(111) Ta5Ga3 surface in I4/mcm by r2SCAN -> surface energy γ 2.65 J/m^2
Mg2PN3 in Cmc21 by the study of doping limits (r2SCAN+rVV10, against HSE06's band edges) -> n-type doping limit below the conduction band minimum 1.31 eV, p-type Fermi-level pinning energy above the valence-band maximum -0.09 eV
MnP-type PdSi in Pnma, dilute In solute by r2SCAN -> In solution enthalpy 0.09 eV, In dissolution enthalpy under solute-saturated conditions 0.37 eV, volume change per In solute atom 7.5 Å^3
Cu3AsS4 in P-43m, neutral Cu vacancy by r2SCAN -> change in net spin moment caused by a single vacancy 0.00 μ_B
(110) Fe7Rh surface in Im-3m by r2SCAN -> surface energy γ 2.43 J/m^2
Gd6Zn23 in Fm-3m by r2SCAN -> mean atomic volume 17.4 Å³ per atom
FeAl31O48 in R3 by PBE0 (remark: the magnetic order is undecided) -> net spin moment 0.06 μ_B/atom
La2ReO5 in I4/m by HSE06 -> smallest HSE06 direct gap between the first and second conduction bands near the band edge (up to 5 eV) 0.17 eV
Nb36PtSi23 in Pmm2 by r2SCAN -> calculated density 7.26 g/cc, energy above the lowest-energy combination of other phases 33 meV/atom, atomisation energy per atom 6.45 eV per atom, total density of states (TDOS) at E_F 0.56 per eV per atom
HfTi2N4 in Cmcm, temperature: 1600 by PET-MAD, by classical dynamics at 300 K -> coefficient of linear thermal expansion (CLTE) at 300 K from MD simulations using a universal machine-learning potential 10.1 10⁻⁶/K
(100) Cu5Au4Al surface in P4/m by r2SCAN -> work function 4.59 eV
K2AuSb in Cmcm by r2SCAN -> lowest formation energy of an A_B + B_A antisite defect pair 1.23 eV
Sr2NiTeO6 in P21/c by r2SCAN+U -> mean atomic volume 12.4 Å³ per atom [experiment: Sr2NiTeO6 (C2/m): volume = 12.34 Å³/atom (diffraction)]
Cu3Si in P63/mmc, B interstitial defect by r2SCAN -> E_bind (single B interstitial) -2.23 eV, V(host + one B atom) − V(host) 10.7 Å^3, total magnetic moment of the cell with one extra B atom relative to the pristine cell 0.00 μ_B
La3Mg3Ni2 in C2/m by r2SCAN -> mean atomic volume 25.2 Å³ per atom
Cs2TeSe2 in Cmc21 by r2SCAN+rVV10 -> shear modulus 10 GPa, Young's modulus 24 GPa
AgBiPtS2 in Cmc21 by r2SCAN -> shear modulus 18 GPa, Young's modulus 51 GPa
Cu3SnP7 in P21/m by HSEsol -> formation energy from the elements -0.18 eV per atom
TaSe4 in P4/mcc by r2SCAN+rVV10 -> bulk modulus 60 GPa
Mg2HgSe3 in I-4m2 by r2SCAN+rVV10 -> hydrogenic donor binding energy 21.6 meV, donor Bohr radius 31.6 angstrom, static permittivity ε_s in the screened Coulomb potential of a point charge 10.7
ScMg3Au2 in Pmc21 by r2SCAN -> formation energy from the elements -0.58 eV per atom
AgZnInSe3 in C2221, neutral Ag vacancy by r2SCAN+rVV10 -> change in net spin moment caused by a single vacancy 0.00 μ_B
(110) V-phase Ti4Ni4Si7 surface, no spin by r2SCAN -> surface energy γ 2.07 J/m^2
Sc3MgPt2 in P-3m1 by r2SCAN -> shear modulus 24 GPa, Young's modulus 66 GPa